DFT results

We ran DFT-PBEsol on CaMgSi (Pnma, #62) (-2.25% (001) biaxial strain) and found that its volume is 21.7 Å³ per atom. Measurements on unstrained CaMgSi (Pnma) find a volume of 22.68 Å³/atom (100 K, diffraction). We ran PET-OMat-S (machine-learned potential) on NiAs (F-43m, #216) and found that its energy of formation is 0.05 eV per atom. In experiments on NiAs (hexagonal, P63/mmc), the formation enthalpy is -72 kJ/mol (298 K). When cinnabar-type HgTe (+1% (0001) biaxial strain) is calculated with DFT-PBE, the volume is 34.6 Å³ per atom. In experiments on unstrained HgTe (F-43m), the volume is 34.01 Å³/atom (diffraction). When a sheet of MoSeTe (-1.5% uniaxial strain along a shortest lattice vector) is calculated with LAK (remark: doubtful), the ionization potential is 4.73 eV. When Sr3ZrHf2O9 (P4/mmm, #123) (-3% (001) biaxial strain) is calculated with PET-MAD-S 1.6 (machine-learned potential), the energy relative to the unstrained cell is 34.35 meV/atom and the mean in-plane stress, positive in tension is -13.96 GPa. We ran PET-OMat-S (machine-learned potential) on Ti2Ga (P6_3/mmc, #194) (+1% axial strain in the [11-20] direction) and found that its energy relative to the unstrained cell is 0.761 meV/atom and its uniaxial stress, positive in tension is 1.527 GPa. We ran GFN1-xTB (tight binding) on Al2GaP2As (P3m1, #156) (+2% axial strain in the [11-20] direction) and found that its energy relative to the unstrained cell is 2.447 meV/atom and its uniaxial stress, positive in tension is 1.768 GPa. We ran rSCAN on RhCo2 (C2/m, #12) (remark: doubtful: it includes the strain energy of another functional's geometry) and found that its energy of formation is 0.03 eV per atom. We ran PET-MAD-S 1.6 (machine-learned potential) on YSc4AlN6 (Pm) (+3.6% shear strain between [001] and [010]) and found that its energy relative to the unstrained cell is 6.371 meV/atom and its shear stress is 4.998 GPa. When YB12 (Fm-3m, #225) (in the ZrB12 lattice) is calculated with DFT-PBEsol (remark: doubtful), the density of states within about 0.4 eV of the Fermi level is 0.073 states/eV per atom. We ran LAK on PbSiBi2 (R3m) and found that its density of states within about 0.2 eV of the Fermi level is 0.426 states/eV per atom and its mean Fermi velocity is 7.178 10⁵ m/s. We ran DFT-PBEsol on ordered CdS0.2Se0.4Te0.4 (R3m, #160) (remark: without LO-TO splitting) and found that its top optical phonon is 267 cm⁻¹. When Cr2WHfN4 (P3m1, #156) (-2% (0001) biaxial strain) is calculated with DFT-PBEsol (remark: doubtful), the density of states within about 0.4 eV of the Fermi level is 0.482 states/eV per atom, the energy relative to the unstrained cell is 16.86 meV/atom and the mean in-plane stress, positive in tension is -14.56 GPa. We ran DFT-PBEsol on GaVC2 (Cm) and found that its calculated smallest direct gap is 0.676 eV. We ran DFT-PBE on SiO2 (I4_1/amd, #141) and found that its volume is 8.8 Å³ per atom. Experimentally, SiO2 (P3221) has a volume of 12.58 Å³/atom (298 K, diffraction). We ran DFT-PBEsol on ordered W0.5Mo0.5C (P6_3/mmc, #194) (-0.75% (0001) biaxial strain) and found that its calculated band gap is 0.00 eV. Experiment gives unstrained W0.5Mo0.5C (hexagonal, P-6m2) a band gap of 0 eV (a metal, no gap).